* ScBiO2Te (I4mm), -3% biaxial strain in the (110) plane: PET-OMAD-S (machine-learned potential) volume 17 Å³/atom
* MgZnHf2O6 (R3), -2.4% biaxial strain in the (0001) plane: r²SCAN volume 11 Å³/atom
* NbFeSb half-Heusler: MS2 volume 17 Å³/atom
* BaHfGe2Cl (Cc), +2.4% uniaxial strain along [100]: GGA-PBE volume 28 Å³/atom
* SnSb2O4 (R-3m), at 1 GPa: r2SCAN+D3(BJ) volume 15 Å³/atom
* 8H-SiC (P63mc), +0.75% biaxial strain in the (0001) plane: GFN1-xTB (tight binding) volume 11 Å³/atom; vs measured: unstrained SiC (8-layer polytype, P63mc): volume 10.34 Å³/atom (diffraction)
* Co4Pt2TiNiAl8 (Imm2): GGA-PBE volume 13 Å³/atom
* PdNi7Si8 (Pm), +1% biaxial strain in the (010) plane: MACE-MPA-0 (machine-learned potential) volume 12 Å³/atom
* W2GeSi3 (Amm2), -1.5% biaxial strain in the (100) plane: GGA-PBE volume 14 Å³/atom
* Sn7GeO8 (Cm): DFT-LDA (remark: doubtful: it relaxed to a cell whose proportions differ from the given one's by over 8%) volume 16 Å³/atom
* PtPdGe2 (Pmn21): PET-OMat-S (machine-learned potential) volume 17 Å³/atom
* WRe (Cmmm): MACE-MPA-0 (machine-learned potential) volume 15 Å³/atom
* Ga2AlSb3 (Imm2), -2% uniaxial strain along [100]: GGA-PBEsol volume 29 Å³/atom
* SrMg2Bi2 (P-3m1): GGA-PBE volume 33 Å³/atom
* Sn3GeO8 (I-42m), +1.2% biaxial strain in the (001) plane: PET-MAD-S 1.6 (machine-learned potential) volume 11 Å³/atom
* NbMoSe2Te2 (P-6m2), -1% biaxial strain in the (0001) plane: rev-vdW-DF2 volume 23 Å³/atom
* La2NiVO6 (P4/mmm): GGA-PBEsol volume 11 Å³/atom
* LiNbF3 (P63/mmc): r²SCAN volume 18 Å³/atom
* B12GeC2 (Cm), +2.4% uniaxial strain along [001]: PET-MAD-S 1.6 (machine-learned potential) volume 8 Å³/atom
* GeSi3 (P-3m1): revPBE volume 22 Å³/atom
* ReNbMo2S8 (P-6m2): PBE+D3(BJ) volume 18 Å³/atom
* Sc4InN5 (Immm), +1.5% biaxial strain in the (100) plane: GGA-PBEsol volume 12 Å³/atom
* La2ZnSiO6 (P4/mmm): PET-OMat-S (machine-learned potential) volume 12 Å³/atom
* AuCuZn2Si2 (F222): MACE-MPA-0 (machine-learned potential) volume 16 Å³/atom
* Mo2S2SeTe (P3m1): PET-OMat-S+D3(BJ) (machine-learned potential) volume 19 Å³/atom
* InGaAsSb (Pmm2): LAK volume 30 Å³/atom
* antiperovskite Sc3InN, -4.5% biaxial strain in the (001) plane: GGA-PBE volume 17 Å³/atom; vs measured: unstrained Sc3InN (Pm-3m): volume 17.60 Å³/atom (diffraction)
* rutile TeO2: r2SCAN+D3(BJ) volume 14 Å³/atom; vs measured: volume 14.50 Å³/atom (diffraction)
* body-centered cubic Li: BLYP (remark: doubtful: the k-mesh, or the interpolation on it, may be too coarse) volume 20 Å³/atom; vs measured: volume 21.61 Å³/atom (293 K, diffraction)
* bcc Nb, +2% biaxial strain in the (001) plane: GFN1-xTB (tight binding) volume 19 Å³/atom; vs measured: unstrained Nb (Im-3m): volume 17.98 Å³/atom (diffraction)
* Fe7CoPtNi5 (P4mm): EAM (force field) volume 12 Å³/atom
* hexagonal LaCl3, +3.6% biaxial strain in the (0001) plane: MACE-MPA-0 (machine-learned potential) volume 29 Å³/atom